Calculated properties

[PW91] hexagonal potassium bismuthide in P6_3/mmc, hexagonal, with the lattice vectors of K3Sb (remark: doubtful: the gap is so narrow that the bands may be crossed or inverted): computed E_gap = 0.14 eV
[HSE06@PBE] ordered Cd0.5Zn0.5S0.5Se0.5 in P3m1, trigonal, under 4 GPa pressure: computed E_gap = 1.59 eV [experimental value: Cd0.5Zn0.5S0.5Se0.5 (wurtzite, P63mc): band gap = 2.45 eV (film, 300 K, optical transmission)]
[hybrid DFT (HSE06)] SbInSe2Te in R3m, rhombohedral (remark: doubtful: the step to a band edge, which was taken from another method's bands, may not hold here): computed E_gap = 0.39 eV
[PBEsol0] tungstenite (tungsten disulfide) in P6_3/mmc, hexagonal: computed E_gap = 2.23 eV [experimental value: band gap = 1.35 eV (indirect, bulk)]
[HSE06@PBE] beta-silicon nitride, (0001) in-plane biaxial strain of -0.75%: computed E_gap = 5.59 eV [experimental value: unstrained Si3N4 (amorphous): band gap = 4.8 eV (photoelectron spectroscopy)]
[optB86b-vdW] Sr2ZrSnO6 in Pmna, orthorhombic: computed E_gap = 2.55 eV
[HSE06@PBE] vacancy-ordered double perovskite cesium hexachloropalladate(IV), with the lattice vectors of Cs2PdBr6: computed E_gap = 2.86 eV
[HSE06@PBE] BiIn2GaO6 in R3: computed E_gap = 2.63 eV
[HSE06@PBE] LiGaAsCl in I2_12_12_1, orthorhombic, (010) in-plane biaxial strain of -2%: computed E_gap = 1.88 eV
[GW (G0W0@PBE)] matlockite-type BaFCl in P4/nmm, tetragonal: computed E_gap = 8.04 eV
[DFT (r2SCAN)] scheelite-type zirconium silicate, (100) in-plane biaxial strain of +1%: computed E_gap = 4.74 eV [experimental value: unstrained ZrSiO4 (body-centred tetragonal, I41/amd): band gap = 6.5 eV (approximate)]
[GW (G0W0@PBE)] CdI2-type silicon disulfide: computed E_gap = 2.36 eV
[optB86b-vdW] La4TiCAs4 in P-6m2, hexagonal, under 6 GPa pressure: computed E_gap = 0.00 eV
[DFT (PBE)] TaMo3Se8 in Imm2, orthorhombic, (010) in-plane biaxial strain of +0.5%: computed E_gap = 0.00 eV
[DFT (LDA)] CdSnO3 (cadmium metastannate) in R32, rhombohedral, with the lattice vectors of ZnSnO3: computed E_gap = 0.82 eV [experimental value: unstrained CdSnO3 (perovskite): band gap = 3.0 eV]
[DFT (PBEsol)] vanadium aluminum carbide MAX phase, (0001) in-plane biaxial strain of +2%: computed E_gap = 0.00 eV [experimental value: unstrained V2AlC (MAX phase, P63/mmc): band gap = 0 eV (a metal, no gap)]
[PBE+D3(BJ)] ZnGePAs in I212121: computed E_gap = 0.55 eV
[revPBE] ilmenite NaSbO3 in R-3, -1.2% biaxial strain in the (0001) plane: computed E_gap = 2.41 eV [experimental value: unstrained NaSbO3 (ilmenite, R-3): band gap = 3.6 eV]
[GW (G0W0@PBEsol)] rocksalt strontium selenide in Fm-3m, cubic: computed E_gap = 3.48 eV [experimental value: optical gap = 3.73 eV (NaCl type, 300 K, absorption edge)]
[DFT (PBEsol)] Ag2Cu3Se4 in P-43m, cubic, +1.6% biaxial strain parallel to (001), zero out-of-plane strain: computed E_gap = 0.00 eV
[WC] ordered Cd0.5Zn0.5S in P-4m2, tetragonal, (110) in-plane biaxial strain of +0.5%: computed E_gap = 1.16 eV
[hybrid DFT (HSE06)] t-zirconia: computed E_gap = 5.72 eV [experimental value: band gap = 5.8 eV (tetragonal)]
[PBE0] CdSn2O5 in Cmcm, -4.5% biaxial strain in the (001) plane, other dimensions held: computed E_gap = 3.23 eV
[HSE06@PBE] zinc-blende GaN in F-43m, +0.75% uniaxial strain along [111]: computed E_gap = 2.68 eV [experimental value: unstrained GaN (zincblende, F-43m): band gap = 3.3 eV (0 K)]